Simulation summary

According to DFT-LDA, CdCl2-type NiCl₂ (under biaxial strain of +2% in the (0001) plane) has a net magnetic moment μ of 0.67 Bohr magnetons per atom.
At the DFT (PBE) level, Mn6IrPt (space group P-6m2) (+1.5% biaxial strain in the (0001) plane, other dimensions held) shows an average nearest-neighbor distance ⟨d_NN⟩ of 2.451 angstrom, a d_min(Ir–first shell) of 2.612 angstrom and a longest Ir–neighbour distance in the first coordination sphere of 2.642 angstrom.
According to DFT-LDA, RuHfSr₂O₆ (space group P4/mbm, No. 127) (under biaxial strain of -1% in the (001) plane) has a theoretical electronic band gap of 0.00 eV.
According to CHGNet 0.3.0 (machine-learned potential), GeSi₇ (space group R3m, No. 160) (+2% (0001) biaxial strain, out-of-plane dimension fixed) has a strain energy per atom of 6.726 meV/atom and a mean in-plane stress σ_∥ (positive = tensile) of 2.329 GPa.
Experiment gives unstrained MgF2 (P42/mnm) a volume of 10.88 Å³/atom (diffraction). According to PET-OMAD-S (machine-learned potential), rutile MgF₂ (under biaxial strain of -1.2% in the (001) plane) has a volume per atom of 10.8 Å3/atom.
According to PBE+D3(BJ), GaIn₃Te₂Se₂ (space group P3m1, No. 156) (+2% uniaxial strain parallel to [11̄00]) has a strain energy per atom of 1.852 meV/atom and a uniaxial stress (tension positive) of 1.071 GPa.
According to DFT (PBEsol), HfSc₂MgO₆ (space group P3̄m1, No. 164) (in the MgAl₂HfO₆ lattice) has an electron effective mass of 0.87 m_0.
According to DFT (PBE), CuCo (space group P3m1, No. 156) (under biaxial strain of +0.5% in the (0001) plane) has a lattice constant a of 2.523 angstrom, a c-axis lattice parameter of 16.81 angstrom, a density of 8.779 g/cm³, an average nearest-neighbor distance ⟨d_NN⟩ of 2.499 angstrom, a d_min(Cu–first shell) of 2.523 angstrom and a longest Cu–neighbour distance in the first coordination sphere of 2.590 angstrom.
According to PET-OMAD-S+D3(BJ) (machine-learned potential), Ga₈N₅P₃ (space group P3m1, No. 156) (under biaxial strain of +1.5% in the (0001) plane) has a strain energy per atom of 4.707 meV/atom and a mean in-plane stress σ_∥ (positive = tensile) of 3.516 GPa.
According to MS2, Zr₂CaBaO₆ (space group I4̄2m, No. 121) (in the SrCaZr₂O₆ lattice) has a theoretical minimum direct band gap of 4.131 eV.
At the MACE-MPA-0 (machine-learned potential) level, BiInGa2O6 (space group P-3m1) shows a softest optical mode frequency at q = 0 (negative if unstable) of 62.67 cm⁻¹.
At the MACE-MPA-0 (machine-learned potential) level, In4BP4As (space group Imm2) shows an elastic Debye temperature θ_D of 259.0 K.
At the DFT-LDA level, AlFeBi₂O₆ (space group Pmm2, No. 25) (under biaxial strain of +1% in the (001) plane) (remark: not the ground state; doubtful) shows an electron effective mass of 2.06 m_0.
Experiment gives WCoBa2O6 (Fm-3m) an ordered moment of 2 μB (cubic double perovskite, rock-salt ordered, powder, for Co, 2 K, neutron diffraction). According to PW91, double perovskite WCoBa₂O₆ has an electronic DOS in a window of about ±0.2 eV centered on the Fermi energy of 0.473 states/eV per atom, a spin polarization near the Fermi level of -99.93 % and a highest spin magnetic moment among all atomic sites of 2.566 μB.
At the EAM (force field) level, Co₆WTa (space group P4/mmm, No. 123) (-3.6% uniaxial strain parallel to [110]) shows a strain energy per atom of 7.378 meV/atom and a uniaxial stress (tension positive) of -6.213 GPa.
According to EAM (force field), Ti3Ta2Cu5 (space group P3m1) (remark: without LO-TO splitting) has an ω_max(Γ) of 269 cm⁻¹.
In the lab, Ta2O5 (Pmmm) shows a volume of 12.73 Å³/atom (diffraction). At the optB88-vdW level, Ta₂O₅ (space group Cmmm, No. 65) shows a volume per atom of 14.0 Å3/atom.
According to r2SCAN meta-GGA, ZrSiC₂ (space group P6₃mc, No. 186) (in the TiSiC₂ lattice) has a theoretical electronic band gap of 1.05 eV.
When ZnO (F-43m) is measured, the band gap is 3.27 eV (zinc blende). At the mBJ level, ZnO (space group F-43m) shows a theoretical minimum direct band gap of 2.502 eV.
According to r2SCAN meta-GGA, Ga2ScAlO6 (space group P1) (+1.5% biaxial strain in the (100) plane) has a hole conductivity effective mass (directional harmonic mean) of 3.478 m_0, a strain energy per atom of 3.304 meV/atom and a mean in-plane stress σ_∥ (positive = tensile) of 3.213 GPa.
According to PET-OMat-S (machine-learned potential), NbW2C3 (space group P-6m2) (P3m1 order with 33% unlike pairs) (remark: without LO-TO splitting) has an ω_max(Γ) of 723 cm⁻¹.
According to WC, SnNiAg₂ (space group F4̄3m, No. 216) (-1% uniaxial strain parallel to [001]) has a volume per atom of 16.5 Å3/atom.
At the HSE06@PBE level, Ge₂SSe₃ (space group C2, No. 5) shows a theoretical minimum direct band gap of 2.703 eV.
In the lab, NaBiS2 (alloy, Fm-3m) shows a band gap of 1.4 eV (nanostructure, optical absorption). According to PBE0@PBE, NaBiS2 (space group R-3m) (at 4.5 GPa) has a theoretical minimum direct band gap of 2.731 eV.
At the revPBE level, FeCo₃ (space group Pm3̄m, No. 221) shows a volume per atom of 11.3 Å3/atom.
At the DFT (PBE) level, In₆Co₆Dy (space group P6/mmm, No. 191) shows a lattice constant a of 5.309 angstrom and a c-axis lattice parameter of 9.053 angstrom.
At the PET-OMat-S (machine-learned potential) level, SiMo (space group Pm-3m) shows a shear modulus (VRH average) of 60.27 GPa, a Young's modulus E in the Hill approximation of 163.8 GPa, a second-order elastic constant C11 of 245.9 GPa, a second-order elastic constant C12 of 168.1 GPa, a second-order elastic constant C44 of 80.82 GPa and a Poisson's ratio (Voigt–Reuss–Hill average) of 0.359.
Experiment gives HfO2 (P21/c) a highest zone-centre phonon of 773 cm⁻¹ (Raman scattering). According to DFT (PBE), rutile HfO₂ (remark: without LO-TO splitting) has an ω_max(Γ) of 778 cm⁻¹.
According to rigid-ion Morse (force field), SnGeO₄ (space group P4̄2₁m, No. 113) (+1.5% [001]/[110] shear strain) has a strain energy per atom of 1.049 meV/atom and a shearing stress of 2.103 GPa.
At the PET-OMat-S (machine-learned potential) level, In2GaSbAs2 (space group Imm2) shows a bulk modulus of 47 GPa.
According to CHGNet 0.3.0 (machine-learned potential), Ti₂HfZrO₈ (space group P1̄, No. 2) has a volume per atom of 11.8 Å3/atom.
At the DFT (PBE) level, Cd₃Sn₂Se₄Te (space group I4mm, No. 107) shows an electronic DOS in a window of about ±0.2 eV centered on the Fermi energy of 0.121 states/eV per atom.